Computed values

| formula | symmetry | case | functional | result | experimental value |
|---|---|---|---|---|---|
| B4PAsSb2 | I-42m | - | PET-OMat-S+D3(BJ) (machine-learned potential) | polycrystalline shear modulus in the Voigt-Reuss-Hill approximation 99.53 GPa; E_VRH 233.6 GPa; C11 221.5 GPa; C12 63.70 GPa; C13 69.49 GPa; C33 224.4 GPa | - |
| zinc-blende BeTe | - | (001)-plane biaxial strain: -1.6% | PBEsol | polycrystalline shear modulus in the Voigt-Reuss-Hill approximation 42.22 GPa; E_VRH 104.4 GPa; strain energy E_s 4.302 meV/atom; average in-plane stress (tensile positive) -1.860 GPa; Voigt-Reuss-Hill Poisson ratio ν_VRH 0.236 | - |
| Cs4ICl3 | Im-3m, No. 229 | - | PBEsol | polycrystalline shear modulus in the Voigt-Reuss-Hill approximation 9.56 GPa; E_VRH 23.93 GPa; max. Γ phonon freq. (computed cell) 101.4 1/cm; formation energy referenced to the Pm-3m phases of CsCl and CsI 38.89 meV/atom; Voigt-Reuss-Hill Poisson ratio ν_VRH 0.252; longitudinal acoustic velocity (polycrystalline average) 2.600 km s⁻¹ | - |
| rock-salt PbSe | - | external pressure of 2 GPa | PET-OMAD-S (machine-learned potential) | polycrystalline shear modulus in the Voigt-Reuss-Hill approximation 23.04 GPa; E_VRH 60.87 GPa; C11 147.7 GPa; C12 11.11 GPa; C44 8.79 GPa; Voigt-Reuss-Hill Poisson ratio ν_VRH 0.321 | PbSe (Fm-3m) at ambient pressure: shear modulus 25.3 GPa (300 K, ultrasonic pulse-echo), C12 19 GPa (300 K), Poisson's ratio 0.29 (300 K, from measured sound speeds, ultrasonic pulse-echo); PbSe (cubic, Fm-3m) at ambient pressure: C11 117.8 GPa (single crystal, 298 K); PbSe (rock salt, Fm-3m) at ambient pressure: Young's modulus 65.2 GPa (ultrasonic sound velocity), C44 16.42 GPa (195.8 K) |
| intermetallic NbRuRhCu | P4mm, No. 99 | - | PET-OMat-S (machine-learned potential) | polycrystalline shear modulus in the Voigt-Reuss-Hill approximation 71.17 GPa; E_VRH 191.8 GPa; C11 264.8 GPa; C12 207.8 GPa; C13 148.4 GPa; C33 346.2 GPa | - |
| TaRhAl2 | P4/mmm | - | MACE-MPA-0 (machine-learned potential) | polycrystalline shear modulus in the Voigt-Reuss-Hill approximation 59.93 GPa; E_VRH 162.2 GPa; C11 248.1 GPa; C12 159.1 GPa; C13 166.9 GPa; C33 191.3 GPa | - |
| intermetallic IrPt | P4/mmm, No. 123 | - | PET-OMAD-S (machine-learned potential) | polycrystalline shear modulus in the Voigt-Reuss-Hill approximation 143.4 GPa; E_VRH 370.8 GPa; max. Γ phonon freq. (computed cell) 196.2 1/cm; alloy formation energy referenced to the Fm-3m phases of platinum and iridium 89.18 meV/atom; Voigt-Reuss-Hill Poisson ratio ν_VRH 0.292; longitudinal acoustic velocity (polycrystalline average) 4.701 km s⁻¹ | - |
| smithsonite (ZnCO3) | R-3c, No. 167 | - | PBEsol | polycrystalline shear modulus in the Voigt-Reuss-Hill approximation 55.25 GPa; E_VRH 145.3 GPa; C11 257.9 GPa; C12 116.6 GPa; C13 81.99 GPa; C33 156.2 GPa | - |
| indium aluminum nitride InAlN2 | I-42d, No. 122 | - | PBEsol | polycrystalline shear modulus in the Voigt-Reuss-Hill approximation 82.59 GPa; E_VRH 212.7 GPa; C11 233.4 GPa; C12 135.1 GPa; C13 136.4 GPa | - |
| intermetallic CaCu5 | P6/mmm, No. 191 | - | PET-OMAD-S (machine-learned potential) | polycrystalline shear modulus in the Voigt-Reuss-Hill approximation 44.40 GPa; E_VRH 115.8 GPa; C11 144.1 GPa; C12 65.43 GPa; C13 71.58 GPa; C33 187.2 GPa | - |
| intermetallic TiTaMo2 | P4mm, No. 99 | - | MACE-MPA-0 (machine-learned potential) | polycrystalline shear modulus in the Voigt-Reuss-Hill approximation 65.62 GPa; E_VRH 178.2 GPa; C11 376.1 GPa; C12 137.9 GPa; C13 142.4 GPa; C33 291.4 GPa | - |
| rhombohedral Sb | - | external pressure of 2 GPa | PET-OMAD-S (machine-learned potential) | polycrystalline shear modulus in the Voigt-Reuss-Hill approximation 28.24 GPa; E_VRH 72.09 GPa; C11 99.44 GPa; C12 34.36 GPa; C13 38.94 GPa; C33 67.22 GPa | Sb (A7, R-3m) at ambient pressure: shear modulus 20.7 GPa; Sb (R-3m) at ambient pressure: Young's modulus 77.9 GPa (298 K), C11 99.4 GPa (295 K, quoted from Pace et al.), C12 30.9 GPa (295 K, quoted from Pace et al.); Sb (trigonal, R-3m) at ambient pressure: C13 26.1 GPa (single crystal, 298 K, adiabatic), C33 44.98 GPa (single crystal) |
| B2 IrAl | - | - | LDA | polycrystalline shear modulus in the Voigt-Reuss-Hill approximation 102.2 GPa; E_VRH 271.2 GPa; C11 344.9 GPa; C12 218.2 GPa; C44 140.9 GPa; Voigt-Reuss-Hill Poisson ratio ν_VRH 0.327 | - |
| titanium tantalum boride TiTaB2 | P4/mmm, No. 123 | at the lattice parameters of TiTaC2 | MACE-MPA-0 (machine-learned potential) | polycrystalline shear modulus in the Voigt-Reuss-Hill approximation 174.1 GPa; E_VRH 456.2 GPa; C11 622.3 GPa; C12 394.7 GPa; C13 182.5 GPa; C33 841.0 GPa | - |
| CsCl-type RuAl | - | external pressure of 3 GPa | PET-OMAD-S (machine-learned potential) | polycrystalline shear modulus in the Voigt-Reuss-Hill approximation 103.5 GPa; E_VRH 268.0 GPa; C11 316.8 GPa; C12 168.2 GPa; C44 129.2 GPa; Voigt-Reuss-Hill Poisson ratio ν_VRH 0.295 | RuAl (Pm-3m) at ambient pressure: shear modulus 106 GPa (polycrystal, experimental column of Table 8), Young's modulus 271 GPa (polycrystal, experimental column of Table 8), Poisson's ratio 0.28 (polycrystal, experimental column of Table 8) |
| LiCu2 | P6/mmm | - | PET-OMat-S (machine-learned potential) | polycrystalline shear modulus in the Voigt-Reuss-Hill approximation 17.80 GPa; E_VRH 49.82 GPa; C11 141.8 GPa; C12 82.65 GPa; C13 26.14 GPa; C33 186.5 GPa | - |
| C40 TaSi2 | P6_222, No. 180 | - | PET-OMAD-S (machine-learned potential) | polycrystalline shear modulus in the Voigt-Reuss-Hill approximation 127.2 GPa; E_VRH 308.6 GPa; C11 338.8 GPa; C12 71.16 GPa; C13 102.7 GPa; C33 391.1 GPa | shear modulus 151 GPa (295 K, resonant ultrasound spectroscopy), Young's modulus 357 GPa, C11 375.3 GPa (resonant ultrasound spectroscopy), C12 78.4 GPa (resonant ultrasound spectroscopy), C13 90.1 GPa (resonant ultrasound spectroscopy), C33 476.7 GPa (at room temperature, by resonant ultrasound spectroscopy) |
| niobium iron arsenide NbFeAs | F-43m, No. 216 | - | PBEsol | polycrystalline shear modulus in the Voigt-Reuss-Hill approximation 103.5 GPa; E_VRH 266.4 GPa; C11 356.5 GPa; C12 135.2 GPa; C44 98.91 GPa; max. Γ phonon freq. (computed cell) 348.5 1/cm | - |
| sphalerite (ZnS) | - | - | PET-OMAD-S (machine-learned potential) | polycrystalline shear modulus in the Voigt-Reuss-Hill approximation 33.33 GPa; E_VRH 87.20 GPa; C11 102.4 GPa; C12 62.39 GPa; C44 46.96 GPa; Voigt-Reuss-Hill Poisson ratio ν_VRH 0.308 | shear modulus 32.3 GPa (sphalerite, isotropic polycrystal average), Young's modulus 75 GPa (zincblende), C11 104.6 GPa (zincblende, 300 K), C12 66.6 GPa (zincblende), C44 44.6 GPa (cubic), Poisson's ratio 0.29 (sphalerite, CVD material) |
| SrGaGeH | P3m1, No. 156 | - | PET-OMAD-S (machine-learned potential) | polycrystalline shear modulus in the Voigt-Reuss-Hill approximation 32.96 GPa; E_VRH 80.75 GPa; C11 120.4 GPa; C12 35.61 GPa; C13 25.28 GPa; C33 58.18 GPa | - |
| MgO | Fm-3m | - | PET-OMAD-S (machine-learned potential) | polycrystalline shear modulus in the Voigt-Reuss-Hill approximation 126.8 GPa; E_VRH 302.2 GPa; C11 295.9 GPa; C12 97.24 GPa; C44 149.3 GPa; Voigt-Reuss-Hill Poisson ratio ν_VRH 0.192 | shear modulus 130 GPa, Young's modulus 315 GPa (ceramic, 298 K, typical value), C11 286 GPa (periclase, single crystal, 298 K), C12 95 GPa (periclase, single crystal), C44 154.6 GPa (rock-salt, single crystal, 293 K), Poisson's ratio 0.18 (295 K, Voigt-Reuss-Hill average of measured elastic constants) |
| B4As3N | P-43m, No. 215 | - | PET-OMAD-S (machine-learned potential) | polycrystalline shear modulus in the Voigt-Reuss-Hill approximation 135.6 GPa; E_VRH 322.4 GPa; max. Γ phonon freq. (computed cell) 829.5 1/cm; formation energy referenced to the F-43m phases of BN and BAs 427.3 meV/atom; Voigt-Reuss-Hill Poisson ratio ν_VRH 0.189; empirically estimated Vickers hardness 20.48 GPa | - |
| CaCdO2 | P4/mmm | - | PBEsol | polycrystalline shear modulus in the Voigt-Reuss-Hill approximation 66.31 GPa; E_VRH 169.7 GPa; max. Γ phonon freq. (computed cell) 396.2 1/cm; formation energy referenced to the Fm-3m phases of CdO and CaO -18.50 meV/atom; Voigt-Reuss-Hill Poisson ratio ν_VRH 0.279; longitudinal acoustic velocity (polycrystalline average) 6.126 km s⁻¹ | - |
| intermetallic HfTi | P4/mmm, No. 123 | - | PET-OMAD-S (machine-learned potential) | polycrystalline shear modulus in the Voigt-Reuss-Hill approximation 27.26 GPa; E_VRH 74.38 GPa; alloy formation energy referenced to the Fm-3m phases of hafnium and titanium 18.51 meV/atom; Voigt-Reuss-Hill Poisson ratio ν_VRH 0.364; longitudinal acoustic velocity (polycrystalline average) 3.606 km s⁻¹; polycrystalline shear wave velocity 1.666 km s⁻¹ | - |
| rock-salt LuN | - | - | PET-OMAD-S (machine-learned potential) | polycrystalline shear modulus in the Voigt-Reuss-Hill approximation 142.2 GPa; E_VRH 326.1 GPa; C11 336.2 GPa; C12 62.74 GPa; C44 145.9 GPa; Voigt-Reuss-Hill Poisson ratio ν_VRH 0.147 | - |
| B2AlN3 | P3m1, No. 156 | - | PBEsol | polycrystalline shear modulus in the Voigt-Reuss-Hill approximation 190.2 GPa; E_VRH 467.7 GPa; C11 563.5 GPa; C12 153.5 GPa; C13 97.75 GPa | - |
| zinc selenide ZnSe | - | - | PET-OMAD-S (machine-learned potential) | polycrystalline shear modulus in the Voigt-Reuss-Hill approximation 27.93 GPa; E_VRH 72.91 GPa; C11 85.27 GPa; C12 50.92 GPa; C44 38.69 GPa; Voigt-Reuss-Hill Poisson ratio ν_VRH 0.305 | shear modulus 28.9 GPa (polycrystal, ultrasonic pulse-echo overlap), Young's modulus 69 GPa, C11 81 GPa (298 K), C12 48.8 GPa (cubic, 293 K), C44 44.1 GPa (298 K), Poisson's ratio 0.29 |
| Na | Im-3m | at 2 GPa | PET-OMAD-S (machine-learned potential) | polycrystalline shear modulus in the Voigt-Reuss-Hill approximation 3.49 GPa; E_VRH 9.72 GPa; C11 15.88 GPa; C12 14.21 GPa; C44 8.07 GPa; Voigt-Reuss-Hill Poisson ratio ν_VRH 0.390 | Na (Im-3m) at ambient pressure: shear modulus 2.53 GPa, C11 7.69 GPa (single crystal, 300 K), C44 4.19 GPa (single crystal, 299 K, adiabatic), Poisson's ratio 0.32 (polycrystal); Na (bcc, Im-3m) at ambient pressure: Young's modulus 6.8 GPa; Na (cubic, Im-3m) at ambient pressure: C12 6.22 GPa (single crystal, 299 K) |
| Hf4CN3 | Pm-3m, No. 221 | - | PET-OMAD-S (machine-learned potential) | polycrystalline shear modulus in the Voigt-Reuss-Hill approximation 170.1 GPa; E_VRH 419.0 GPa; max. Γ phonon freq. (computed cell) 586.6 1/cm; formation energy referenced to the Fm-3m phases of HfC and HfN -51.66 meV/atom; Voigt-Reuss-Hill Poisson ratio ν_VRH 0.232; longitudinal acoustic velocity (polycrystalline average) 5.945 km s⁻¹ | - |
| AlBN2 | P-4m2, No. 115 | - | PBEsol | polycrystalline shear modulus in the Voigt-Reuss-Hill approximation 182.5 GPa; E_VRH 446.8 GPa; C11 576.3 GPa; C12 43.79 GPa; C13 168.2 GPa | - |
| CaGaGeH | P3m1 | - | PBEsol | polycrystalline shear modulus in the Voigt-Reuss-Hill approximation 43.15 GPa; E_VRH 103.1 GPa; C11 151.2 GPa; C12 42.02 GPa; C13 22.61 GPa | - |
| intermetallic TiMo3 | Cmmm, No. 65 | - | PET-MAD-S 1.6 (machine-learned potential) | polycrystalline shear modulus in the Voigt-Reuss-Hill approximation 76.78 GPa; E_VRH 199.9 GPa; Voigt-Reuss-Hill Poisson ratio ν_VRH 0.302; longitudinal acoustic velocity (polycrystalline average) 5.545 km s⁻¹; polycrystalline shear wave velocity 2.955 km s⁻¹; Debye temperature from elastic constants 391.3 K | - |